Calculated properties

PdAuCu2Sn2 in Fmm2
functional: PET-OMAD-S (machine-learned potential)
mean atomic volume: 17.0 A^3/atom

CaTiO3 in R3m
functional: DFT-PBEsol
ΔE (vs. P4mm phase): 6.13 meV/atom

TaNbO5 in Pm, at 4.5 GPa
functional: HSE06@PBE
calculated Eg^dir: 4.484 eV

Ce2SnPbO6 in R3, +3% biaxial strain in the (0001) plane, other dimensions held
functional: DFT-PBEsol
strain energy per atom: 11.98 meV/atom
half-trace of the in-plane stress tensor (compression negative): 3.768 GPa

PbSi2C3 in P63mc
functional: DFT-r2SCAN
formation energy per atom: 0.46 eV atom⁻¹

FeRhPtAl in Pmmm, at 3 GPa
functional: DFT-PBEsol
magnetization M: 0.94 Bohr magnetons per atom

TiO2-II in Pbcn, +1.5% biaxial strain in the (010) plane
functional: vdW-DF-cx
mean atomic volume: 10.4 A^3/atom
expt.: unstrained TiO2 (P42/mnm): volume 10.39 Å³/atom (diffraction)

Y3InN4 in C2/m
functional: DFT-r2SCAN
calculated Eg: 1.49 eV

RbI, atomically thin sheet
functional: HSEsol
calculated Eg: 4.97 eV

Hg2SSe in P-4m2
functional: Stillinger-Weber (force field)
bulk modulus B: 59 GPa

ZrTaNb2N4 in P3m1, -2.4% biaxial strain in the (0001) plane
functional: DFT (LDA)
mean atomic volume: 10.2 A^3/atom

LiInW2O8 in P2
functional: DFT-PBEsol
mean bond length between the Li site and its 6 nearest neighbours: 2.213 angstrom

PtAsCu6 in Fm-3m, on the lattice of PdPtCu6
functional: RPBE
calculated Eg: 0.00 eV

GaB3N2P2 in Pmm2
functional: rVV10
me*: 0.51 m₀

HgCdS2 in P3m1
functional: Stillinger-Weber (force field)
bulk modulus B: 65 GPa

Li2SbAsO6 in R-3, R-3 order with 100% unlike pairs
functional: optB88-vdW
me*: 0.48 m₀

Sr2BiNbO6 in I4/m, on the lattice of Ba2BiNbO6
functional: DFT-r2SCAN
average nearest-neighbour interatomic distance: 2.179 angstrom
mean bond length between the Sr site and its 8 nearest neighbours: 2.849 angstrom

NaInCl4 in R-3m, at 4.5 GPa
functional: HSE06@PBE
calculated Eg: 3.32 eV

CoFe in Cmmm, +0.5% uniaxial strain along [001]
functional: DFT-PBEsol
electron spin polarization in an energy window around EF: -64.06 %
uniaxial stress σ (positive in tension): 1.272 GPa

Fe2PtNi2 in Cm
functional: DFT-PBEsol
density of states N(E) averaged over approximately EF ± 0.2 eV: 0.904 states/eV per atom
electron spin polarization in an energy window around EF: -55.52 %
highest spin magnetic moment among all atomic sites: 2.652 Bohr magnetons

Ca4ZnO5 in I4/mmm
functional: MACE-MPA-0 (machine-learned potential)
remark: without LO-TO splitting
top zone-centre optical mode: 589 1/cm

AgAu4In in P-6m2
functional: BLYP
mean atomic volume: 20.4 A^3/atom

ScInY2O6 in R3, -1% biaxial strain in the (10-10) plane
functional: DFT-PBEsol
me*: 0.47 m₀

MnPS3 in C2/m
functional: rSCAN
magnetization M: 0.00 Bohr magnetons per atom